DFT results

## trigonal In3GaTeSe3 in P3m1
PET-OMat-S+D3(BJ) (machine-learned potential) results
volume: 29.6 Å³/atom

## LiO in P42/mmc
r2SCAN meta-GGA results
volume: 10.3 Å³/atom
measured: LiO (P63/mmc): volume 8.47 Å³/atom (diffraction)

## monoclinic Ga4As2NSb in Pm
PET-OMat-S (machine-learned potential) results
volume: 21.6 Å³/atom

## monoclinic Mg4CdZnAs4 in Pm
DFT (PBEsol) results
volume: 20.6 Å³/atom